Computed values

crystal & space group & case & method & theoretical band gap [eV] & experiment \\
\hline
HfSn2GeO8 & C2/m & - & DFT-HSE06 & 3.81 & - \\
3R-AgAlO2 & - & - & DD-r²SCANH & 3.21 & band gap = 3.2 eV (3-layer polytype, powder, diffuse reflectance) \\
TiGeO4 & P2/c & - & DD-PBE0 & 4.02 & - \\
MgCdZn2S4 & Cm & - & DD-RSH-CAM & 3.82 & - \\
CdTiO3 & #36 & - & HSE12 & 4.19 & CdTiO3 (phase not stated): band gap = 2.8 eV \\
ScRhTe & #216 & +1.5% (001) biaxial strain & TPSSh & 0.84 & - \\
HfTi2Ga & #47 & - & DFT-HSE06 & 0.00 & - \\
RbScO2 & #194 & +2% uniaxial deformation along [1-100] & AM05 & 3.38 & - \\